Computed values

Compound	Space group	System	Functional	Remark	Result	measured
monoclinic Mg2Si2P3Sb	C2, no. 5	-	r2SCAN	-	hole mass (harmonic mean over directions) 0.320 m_e	-
monoclinic La2Ni2Zn	C2/m, no. 12	-	PBEsol	-	lattice constant a 6.915 Å; lattice constant b 8.366 Å; lattice constant c 4.323 Å; density 7.824 g/cm³; mean distance to the nearest neighbour 2.685 Å; mean distance from Ni to its 10 nearest neighbours 2.839 Å	-
Fe2P2O7	C2/m	-	WC	-	largest spin moment on one atom 3.510 μB	-
fcc Pt	-	uniaxial strain ∥ [001]: +3%	SCAN	-	volume 14.9 Å³/atom	unstrained Pt (Fm-3m): volume 15.08 Å³/atom (diffraction)
monoclinic BaP	C2/m, no. 12	-	PBEsol	-	shear modulus (Hill average) 19.10 GPa; Young's modulus (Hill average) 49.33 GPa; Poisson's ratio (Hill average) 0.291; longitudinal speed of sound in a polycrystal 3.695 km/s; transverse speed of sound in a polycrystal 2.005 km/s; elastic Debye temperature 215.8 K	-
trigonal CsAu3S2	P-3m1, no. 164	-	HSE06	doubtful: two programs disagree under PBEsol	theoretical band gap 3.10 eV	-
MgCd4O5	I-4	-	r2SCAN	-	lowest optical phonon at the zone centre (negative if imaginary) 80.12 cm⁻¹; mean lattice thermal conductivity at 300 K 7.689 W/(m K); lattice thermal conductivity across the c axis at 300 K 7.993 W/(m K); mean lattice thermal conductivity at 300 K with a single isotope of each element 7.859 W/(m K)	-
monoclinic Sb2OSTe	C2/m, no. 12	-	rVV10	-	hole mass (harmonic mean over directions) 0.319 m_e; shear modulus (Hill average) 14.16 GPa; Young's modulus (Hill average) 36.27 GPa; highest zone-centre vibration of the computed cell 527.5 cm⁻¹; Poisson's ratio (Hill average) 0.281	-
tetragonal VZnSe2	P-4m2, no. 115	-	PBEsol+DMFT	-	largest lasting moment of a d shell in the paramagnet 2.821 μB; largest instantaneous moment of a d shell 3.059 μB	-
rhombohedral InGaZnO4	R3m, no. 160	+1.5% axial strain along [1-100] at fixed cross-section	mBJ	-	theoretical band gap 2.86 eV	unstrained InGaZnO4 (R-3m): band gap 3.27 eV (powder, optical gap)
monoclinic In2AlGaN3As	Pm, no. 6	-	r2SCAN	-	formation energy -0.30 eV/atom	-
cubic MgNi3B	Pm-3m, no. 221	-	BLYP	-	density of states within about 0.2 eV of the Fermi level 0.747 states/eV per atom	-